cubic BAs in F-43m
functional: r²SCAN+rVV10
volume: 13.6 Å³/atom
lab value: volume = 13.63 Å³/atom (diffraction)

Sc3Os2IrGe2B(010) surface in Amm2
functional: r²SCAN
workfunction: 4.14 eV

RbBaSnNbO6 in P63mc
functional: r²SCAN
volume: 15.0 Å³/atom

Zn2Al2SbAsTe2 in P21
functional: r²SCAN
formation energy per atom: -0.48 eV per atom